ScInN2 (scandium indium nitride) [R-3m] by SCAN -> volume per atom 12.0 Å3/atom
MgZnTe2 (magnesium zinc telluride) [P-4m2], (001) plane strained biaxially by -3% by DFT (PBEsol) -> volume per atom 29.7 Å3/atom
zinc-blende AlSb by PBE+SOC -> volume per atom 30.3 Å3/atom; vs experiment: volume 28.86 Å³/atom (diffraction)
face-centered cubic Pt, 20 GPa by GFN1-xTB (tight binding) -> volume per atom 15.9 Å3/atom; vs experiment: Pt (Fm-3m) at ambient pressure: volume 15.08 Å³/atom (diffraction)
C [Fd-3m], [001] axis strained uniaxially by +1.6% by PBE+D2 -> volume per atom 5.7 Å3/atom; vs experiment: unstrained C (Fd-3m): volume 5.67 Å³/atom (283 K, diffraction)
zinc-blende CdTe, 8 GPa by DFT-LDA -> volume per atom 29.2 Å3/atom; vs experiment: CdTe (F-43m) at ambient pressure: volume 34.01 Å³/atom (diffraction)
rhombohedral Al4C3 [R-3m] by DFT (PBEsol) -> volume per atom 11.5 Å3/atom; vs experiment: volume 11.42 Å³/atom (diffraction)
rock-salt CaS [Fm-3m], 3 GPa by PBEsol+D3 -> volume per atom 21.1 Å3/atom; vs experiment: CaS (Fm-3m) at ambient pressure: volume 23.03 Å³/atom (diffraction)